Formula & Symmetry & Case & Theory & Remark & Result & expt. \\
\hline
FrBiN2 & Fd-3m & - & PET-MAD-S 1.6 (machine-learned potential) & - & bulk modulus 47 GPa & - \\
ScVO$_4$ (scandium vanadium oxide) & Cmcm & - & r2SCAN & - & lowest optical phonon at the zone centre (negative if imaginary) 142.0 cm⁻¹; mean lattice thermal conductivity at 300 K 10.69 W/(m K); mean lattice thermal conductivity at 300 K with a single isotope of each element 10.70 W/(m K) & - \\
CsCuF5 & Immm & - & PBEsol & without LO-TO splitting & highest zone-center phonon 639 cm⁻¹ & - \\
intermetallic FeCo$_2$Zn & Fm$\bar{3}$m & - & PBEsol & - & elastic constant C12 184.9 GPa; elastic constant C44 156.9 GPa; largest spin moment on one atom 2.623 μB; Poisson's ratio (Hill average) 0.321 & - \\
MgSnO$_3$ (magnesium tin oxide) & R$\bar{3}$c & - & MACE-MPA-0 (machine-learned potential) & - & formation energy -2.14 eV per atom & - \\
alpha-AlAsO$_4$ & - & under biaxial strain of +1.5% in the (0001) plane, other dimensions fixed & PET-OMat-S (machine-learned potential) & without LO-TO splitting & highest zone-center phonon 987 cm⁻¹ & - \\
CdZn$_3$Se$_3$Te & Cm & - & rev-vdW-DF2 & doubtful: it includes the strain energy of another functional's geometry & formation energy -0.54 eV per atom & - \\
Ga$_2$AlTe$_3$ (gallium aluminum telluride) & C2/m & - & r²SCAN+D3(BJ) & - & electron effective mass 0.25 electron masses & - \\
MgHgZnSe$_3$ (magnesium mercury zinc selenide) & Cm & - & TASK & - & calculated smallest direct gap 2.011 eV & - \\
SrCaNCl & R3m & - & HSE06 & - & calculated smallest direct gap 3.194 eV & - \\
intermetallic TiNi$_2$ & Fd$\bar{3}$m & under uniaxial strain of +0.8% in the [001] direction & PET-OMAD-S (machine-learned potential) & - & volume 12.1 Å³ per atom & - \\
Li2HgSiS3Te & Cm & - & r2SCAN & - & lowest optical phonon at the zone centre (negative if imaginary) 31.77 cm⁻¹ & - \\
Sc$_3$SeP$_2$ & Immm & - & HSE06 & - & calculated band gap 0.00 eV & - \\
MgGa2SnN4 & I-42m & - & HSE12s & - & elastic Debye temperature 572.2 K & - \\
ε-InSe & - & under uniaxial strain of +0.8% in the [0001] direction & HSE06+D3 & - & lattice constant a 4.027 Å; lattice constant c 17.25 Å; density 5.314 g/cm³; mean distance to the nearest neighbour 2.640 Å; shortest distance from Se to its first shell of neighbours 2.640 Å; longest distance from Se to its first shell of neighbours 2.640 Å & unstrained InSe (P-6m2): a = 4.005, c = 16.64 Å (X-ray diffraction); unstrained InSe (phase not stated): density 5.55 g/cm³ \\
Sc$_2$Te$_2$Se & Cc & - & PBEsol & - & lowest optical phonon at the zone centre (negative if imaginary) 54.52 cm⁻¹ & - \\
GeO2 & C2/m & - & r²SCAN+D3(BJ) & doubtful: it includes the strain energy of another functional's geometry & formation energy -1.82 eV per atom & GeO2 (phase not stated): formation enthalpy -551 kJ/mol (298 K) \\
intermetallic Ta$_4$Nb$_4$NiPd$_3$ & I4mm & at a pressure of 1.5 GPa & PBEsol & - & calculated band gap 0.00 eV & - \\
Pb$_3$SO$_4$I$_2$ & Amm2 & - & PBEsol & - & hole mass (harmonic mean over directions) 1.220 m_e & - \\
W$_2$V$_2$CN$_3$ & Pm & - & HISS & - & calculated band gap 0.00 eV & - \\
Cd$_4$HgS$_4$Te & Imm2 & - & PBEsol & - & bulk modulus 56 GPa & - \\
MoSiGe & P3212 & +1.5% biaxial strain in the (0001) plane & PET-MAD-S 1.6 (machine-learned potential) & - & energy relative to the unstrained cell 6.063 meV/atom; mean in-plane stress, positive in tension 4.416 GPa & - \\
FrYO$_2$ (francium yttrium oxide) & P6$_3$/mmc & - & LDA & - & formation energy -2.96 eV per atom & - \\
intermetallic TiTaW$_2$ & F$\bar{4}$3m & - & vdW-DF2 & doubtful: it includes the strain energy of another functional's geometry & formation energy -0.01 eV per atom & - \\
Zn$_2$OS & I$\bar{4}$2d & - & LDA & - & electron effective mass 0.14 electron masses & - \\
ZnLaNi2As2 & P-3m1 & - & BLYP & - & volume 18.3 Å³ per atom & - \\
NbMoSeTe3 & P3m1 & - & LDA & - & density of states within about 0.2 eV of the Fermi level 0.597 states/eV per atom; largest spin moment on one atom 0.000 μB & - \\
Pb$_2$Zn$_2$S$_3$Te & Pm & - & r²SCAN+rVV10 & - & hole mass (harmonic mean over directions) 0.793 m_e & - \\
HfAuAg2 & I4/mmm & - & PBEsol & - & density 14.03 g/cm³; mean distance to the nearest neighbour 2.904 Å; lattice constant a 4.150 Å; lattice constant c 8.127 Å; mean distance from the Hf site to its 12 nearest neighbours 2.914 Å & - \\
intermetallic VIr$_3$ & Pm$\bar{3}$m & under uniaxial strain of +3% in the [001] direction, other dimensions fixed & optB88-vdW & - & lowest optical phonon at the zone centre (negative if imaginary) 74.04 cm⁻¹ & - \\
KSr$_2$O$_6$I & R$\bar{3}$ & - & r2SCAN & - & formation energy -1.94 eV per atom & - \\
Pb$_3$GeO$_8$ & R$\bar{3}$ & - & r2SCAN & without LO-TO splitting & highest zone-center phonon 649 cm⁻¹ & - \\